DFT results

BiFe2AlO6 [R3] (+1.2% shear strain between [1-100] and [0001]) was studied in LDA, where its calculated band gap equals 0.59 eV. Sn2GeSiO8 [Cmm2] was studied in PBE0@PBE, where its calculated band gap equals 3.65 eV. ZnTe (+0.8% (001) biaxial strain) was studied in HSE06, where its calculated band gap equals 1.89 eV. In the lab, unstrained ZnTe (F-43m) shows a band gap of 2.26 eV (bulk). Within LDA, CO2 [P3121] is found to have a calculated band gap of 6.17 eV. 3R-MoSSe (+2% (0001) biaxial strain, out-of-plane dimension fixed) was studied in HSE06@PBE, where its calculated band gap equals 1.12 eV. In experiments on MoSSe (P3m1), the optical gap is 1.68 eV (film, 1 layer, photoluminescence). La2NiTiO6 [Fm-3m] was studied in LDA, where its calculated band gap equals 0.38 eV. Within GLLB-SC, Sr2PbMgNb2O9 [P-3m1] (under 20 GPa) is found to have a calculated band gap of 5.00 eV. ordered CdS0.5Se0.5 [P3m1] (uniaxially strained by +1.5% along [0001]) was studied in LDA, where its calculated band gap equals 0.35 eV. Within HSE06, cubic SrTiO3 (uniaxially strained by +3% along [001]) is found to have a calculated band gap of 3.16 eV. As measured, unstrained SrTiO3 (cubic perovskite, Pm-3m) has a band gap of 3.2 eV. Within LDA, LiPt2Sn [P63/mmc] (+1.5% (0001) biaxial strain) is found to have a calculated band gap of 0.00 eV. rutile GeO2 (-3% (001) biaxial strain) was studied in GW (G0W0 from PBE), where its calculated band gap equals 3.51 eV. Measurements on unstrained GeO2 (rutile, P42/mnm) find a band gap of 4.68 eV (10 K, optical absorption). Within PBEsol, ordered Sc0.6Ga0.4N [C2/m] is found to have a calculated band gap of 0.94 eV. LaGaO3 [Pm-3m] was studied in GW (G0W0 from PBE), where its calculated band gap equals 4.57 eV. Experimentally, LaGaO3 (orthorhombic perovskite, Pnma) has a band gap of 4.4 eV. Within r2SCAN+rVV10, PbSn4S5 [I4/mmm] is found to have a calculated band gap of 0.00 eV. Within PBE0, LaTaO4 [P2/c] is found to have a calculated band gap of 6.28 eV. CdB2CSn [Ima2] (under 9 GPa) was studied in TPSS, where its calculated band gap equals 0.00 eV.